CsV4Se8O24Cl (I4): theory against experiment

Volume. Calculations give 15.6 Å³/atom with r²SCAN+U. In the lab it is 15.24 Å³/atom (100 K, diffraction).